Computed values

We ran r2SCAN on Y4N2Te2S (C2/m) and found that its formation energy is -1.96 eV per atom.

We ran r2SCAN on the radium tungsten nitride Ra3WN4 (Pbca) and found that its density is 8.17 g/cm³, its energy above competing phases is -175 meV/atom and its cohesive energy is 4.92 eV/atom.

When CaCdSi2As4 (I-4) is calculated with r2SCAN, the volume is 24.7 Å³ per atom.

When the strontium hafnium oxide Sr2HfO4 (P42/ncm) is calculated with the study of doping limits (r2SCAN, against HSE06's band edges), the n-type doping limit below the conduction-band bottom is -0.04 eV and the p-type doping limit above the valence-band top is 0.95 eV.

We ran r2SCAN+D4 on tungsten dioxydichloride (Pmc21) and found that its theoretical band gap is 2.53 eV. As measured, WO2Cl2 (Cc) has a band gap of 2.8 eV (UV-vis diffuse reflectance).

We ran r2SCAN on an Ag2Ga2SeS3(101) slab (C2) and found that its surface energy is 0.47 J/m².

We ran optB86b-vdW on gadolinium tritelluride (Cmcm) and found that its formation energy is -0.99 eV per atom. In experiments on it, the formation enthalpy is -385.9 kJ/mol (298 K, EMF of concentration cells against a GdTe electrode).

When MnVTe3 (R-3) is calculated with r2SCAN+rVV10, the formation energy is -0.49 eV per atom.

We ran HSE06+D3 on Au3Sb(NO2)4(NO3)16 (P-1) and found that its formation energy is -0.17 eV per atom.

We ran r2SCAN on the lutetium indium aluminum oxide LuIn17Al6O36 (P1) and found that its theoretical band gap is 2.43 eV.

When the Ta-W compound Ta5W3 (P4/mmm) is calculated with r2SCAN+rVV10, the density is 17.82 g/cm³, the energy above competing phases is 1 meV/atom, the cohesive energy is 8.45 eV/atom and the states at Fermi level is 0.85 per eV per atom.

We ran r2SCAN on the Ca-Ni-Cu compound CaNi2Cu3 (P6/mmm) and found that its density is 6.88 g/cm³, its energy above competing phases is 25 meV/atom, its cohesive energy is 3.92 eV/atom and its states at Fermi level is 0.45 per eV per atom.

We ran DD-r2SCANH with spin-orbit coupling on ordered CdTe0.8Se0.2 (Imm2) and found that its excess of the least direct gap over the band gap by DD-r2SCANH is 0.00 eV.

We ran r2SCAN on a (30-2) slab of titanium tantalum cobalt carbide Ti7Ta8CoC16 (P-1) (without spin polarization) and found that its work function is 3.84 eV.

When the scandium indium nitride Sc2InN (P63/mmc) is calculated with r2SCAN, the density is 5.30 g/cm³, the energy above competing phases is 39 meV/atom, the cohesive energy is 5.14 eV/atom and the states at Fermi level is 0.54 per eV per atom.

We ran r2SCAN on the (170) surface of Y3Pt2Zn3 (Cmcm) and found that its surface energy is 1.18 J/m².

We ran r2SCAN+rVV10 on Pb3Bi2Po2S4 (R-3m) and found that its volume is 29.2 Å³ per atom.

When Ag8HgCd15Al8S32 (I-4) is calculated with r2SCANh, the theoretical band gap is 2.38 eV.

We ran r2SCAN+rVV10 on SrAg2SnS4 (I222) and found that its formation energy is -0.88 eV per atom.

We ran r2SCAN+rVV10 on the sodium tantalum tungsten oxide NaTaWO6 (Imma) and found that its magnetic moment is 0.00 μB per atom.

When the zirconium silver nitride Zr3AgN (Cmcm) is calculated with r2SCAN, the volume is 17.7 Å³ per atom.

We ran PBEsol on a LiBa4CaSi8B4O28(011) slab (Fmm2) and found that its surface energy is 0.82 J/m².

When the (51-2) surface of LiCdInSe3 (Cm) is calculated with r2SCAN+rVV10, the surface energy is 0.53 J/m².

We ran HSEsol on the magnesium cadmium beryllium telluride Mg8CdBe7Te16 (I-4) and found that its density is 4.52 g/cm³ and its energy above competing phases is 40 meV/atom.

When the aluminum germanide Al6Ge5 (R-3c) is calculated with r2SCAN+rVV10, the volume is 19.9 Å³ per atom.

When the Sr-Bi compound Sr11Bi10 (Immm) is calculated with r2SCAN+rVV10, the formation energy is -1.07 eV per atom.

When the rubidium lanthanum selenide RbLa2Se3 (P63/mmc) is calculated with r2SCAN, the bulk modulus is 43 GPa.

When the Cu-Ag-Zn compound CuAgZn2 (P4/mmm) is calculated with r2SCAN, the shear modulus is 38 GPa and the Young's modulus is 104 GPa.

When the Co-Ru-In compound CoRu3In (Cm) is calculated with r2SCAN, the bulk modulus is 185 GPa.

When a Ca5Si2N6(110) slab (C2/c) is calculated with r2SCAN, the surface energy is 1.18 J/m².

We ran r2SCAN on a C interstitial in scandium rhodium phosphide Sc2Rh6P (Fm-3m) and found that its binding energy of one added C atom is -1.39 eV, its volume that one added C atom takes up is 8.5 Å³ and its change of the cell's net moment with one C atom added is 0.00 μB.

We ran r2SCAN+rVV10 on the (111) surface of Sc6Rh7Al16 (Fm-3m) and found that its surface energy is 1.87 J/m².